First-principles data

cotunnite-type SrH₂ (Pnma, no. 62) / r2SCAN / formation enthalpy: -0.66 eV per atom; vs measured: formation enthalpy -177 kJ/mol (α, PbCl2 type, 298 K)
La2MgPd2 (P4/mbm), (310) surface / r2SCAN / γ_surf: 0.97 J m⁻²
Al₃InP₄ (thickness 0.7 µm, doping 3e16 cm⁻³) / golden-rule ionisation rates on PBE orbitals with energies matched to HSE06 / electron impact ionization threshold: 3.80 eV
tetragonal Ta₂Os(112) surface (I4/mmm, no. 139) / r2SCAN / γ_surf: 2.95 J m⁻²
Zr2HSe (P3m1), face: (0 0 1) / a learned potential, on slabs that it relaxed and DFT didn't / area-weighted surface energy of the Wulff shape (MLIP-relaxed slabs, no DFT relaxation): 1.06 J m⁻² / relative area of the predominant {hkl} family on the equilibrium crystal shape (ECS), from MLIP-optimized slabs without DFT reoptimization: 87 % / flatness of the equilibrium crystal shape from slabs relaxed with a machine-learning potential rather than DFT: 1 / elongation of the equilibrium crystal shape from slabs relaxed with a machine-learned potential rather than DFT: 1.1 / equilibrium morphology sphericity (slabs optimised by ML potential, not by DFT): 0.85 / area fraction of {001} facets in the Wulff shape (MLIP-relaxed slabs, no DFT relaxation): 11 %
hexagonal KPbBiF₆ (P-6, no. 174) / r2SCANh / calculated bandgap energy: 5.77 eV
Rh₃Au/Ir/Pt(111) under −1% strain at 150 °C / our DFT code (PBE) / εd − EF: -1.88 eV / minimum exchange energy with the second layer: 0.13 eV / Ead of CO: -1.82 eV / C–O stretch frequency of on-top CO: 2029 cm⁻¹
cubic LiMgHfPd (F-43m, no. 216) / r2SCAN / largest local moment: 0.25 μB / magnetic polarization J: 0.16 T / unsigned degree of spin polarisation at EF: 38 %
Ca on 2-plane BeTe on GaP(110) / our DFT code (LDA) / electron barrier height: 1.09 eV / log10 of the gap-state density at midgap: 13.60 per eV and cm² / interfacial work of separation: 1.47 J m⁻² / Fermi-level pinning factor S: 0.31
rhombohedral Li₂Ce₄N₄Se₃ (R3m, no. 160) / r2SCAN+rVV10 / formation enthalpy: -1.78 eV per atom
HF + O=C(O)CC(F)(F)F (175 °C, 15000 Pa) / B3LYP-D3(BJ) (remark: the pressure is the additive's, beside 1,000 Pa of HF) / transition-state energy ETS for the additive-assisted reaction on oxide: 0.20 eV
gallium-doped silicon with a dopant concentration of 10^19.75 cm⁻³, grown at 1200 °C under a hydrogen partial pressure of 10^−1 bar and subsequently annealed at 300 °C / our DFT code (r2SCAN) / decimal logarithm of the hole number density per cubic centimetre: 19.75 / dopant supersaturation: -0.378 eV
orthorhombic La₂Ti₂O₇ (Cmc2₁, no. 36) / r2SCAN / magnetization M: 0.00 μ_B/atom
Si:B (N_B = 10^19.71 cm⁻³, T_growth = 1200 °C) / our DFT code (r2SCAN) (remark: an upper limit) / log₁₀ of the charge carried by compensating defects in e per cm³: 12
Na2HgS2 (Ibam) / r2SCAN / formation enthalpy: -0.84 eV per atom
tetragonal SnF₄ (I4/mmm, no. 139) / optB86b-vdW / volume per atom: 13.4 Å3/atom; vs measured: volume 13.01 Å³/atom (diffraction)
fluorite-type FeSi₂ / r2SCAN / formation enthalpy: -0.08 eV per atom; vs measured: FeSi2 (Cmce): formation enthalpy -81.17 kJ/mol
orthorhombic LuTi₂Ge(010) surface (Cmcm, no. 63) / r2SCAN / γ_surf: 0.99 J m⁻²
+2%-strained 3C-SiC(111) with 66.7% H and 33.3% Cl coverage on its C face / VASP (HSE06) / ionization energy I: 6.00 eV / EA: 3.88 eV
orthorhombic Ba(BrO₃)₂ (Fdd2, no. 43) / r2SCAN / volume per atom: 18.1 Å3/atom; vs measured: Ba(BrO3)2 (C2/c): volume 17.99 Å³/atom (diffraction)
monoclinic Ca₂AcCu₂Si₂(100) surface (C2/m, no. 12) / r2SCAN / work function φ: 2.34 eV
cubic CaTbAl₄ (F-43m, no. 216) / r2SCAN (remark: 4f moments left out) / magnetization M: 0.00 μ_B/atom
Al2O3: α-Al2O3 with 1 C, 1 N and 1 H added, and 1 Al removed, in charge state −1, structure e91313 / our DFT code (PBEsol) / energy referenced to the starting point: 0.16 eV
Li2MoN2 (P63/mmc) / r2SCAN / calculated Eg^dir: 1.82 eV
Ge: germanium with 2 C and 1 N added, and 4 Ge removed, in charge state −1, structure bba711 / r2SCAN / energy referenced to the starting point: -0.74 eV
trigonal MgI (P-3m1, no. 164) / r2SCAN+rVV10 / volume per atom: 36.6 Å3/atom
tetragonal NpGe₃ (P4/mmm, no. 123) / r2SCAN / ρ: 9.75 g/cm3 / E_coh: 4.36 eV per atom / density of states at the Fermi level: 0.615 per eV per atom
Ca3GeO4Cl2 (Pnma) / r2SCAN / magnetization M: 0.00 μ_B/atom
orthorhombic Pd₄Se (Cmcm, no. 63) / a learned potential, harmonic, on a structure that the potential relaxed and DFT didn't / lowest Γ-point optical phonon frequency from a machine-learned potential (negative if imaginary): 53 cm⁻¹ / ω_max(Γ) (MLIP, no LO-TO splitting): 241 cm⁻¹ / minimum phonon frequency over cell-doubling q-points with a machine-learned interatomic potential (negative values denote imaginary frequencies): 18 cm⁻¹ / MLIP minimum phonon frequency ω_min (negative if imaginary, otherwise 0): 0 cm⁻¹ / highest phonon wavenumber calculated with a machine-learning force field: 265 cm⁻¹ / average vibrational frequency calculated with a machine-learned force field: 149 cm⁻¹
Zn3(BO3)(PO4) (Cm) / r2SCAN / magnetization M: 0.00 μ_B/atom
Si: silicon with 3 Ag and 1 H added, structure beca3f / our DFT code (PBEsol) / energy referenced to the starting point: -1.81 eV
tetragonal VO(AsO₄) (P4/n, no. 85) / DD-r2SCANH with spin-orbit coupling / Eg^dir − Eg (DD-r2SCANH): 0.21 eV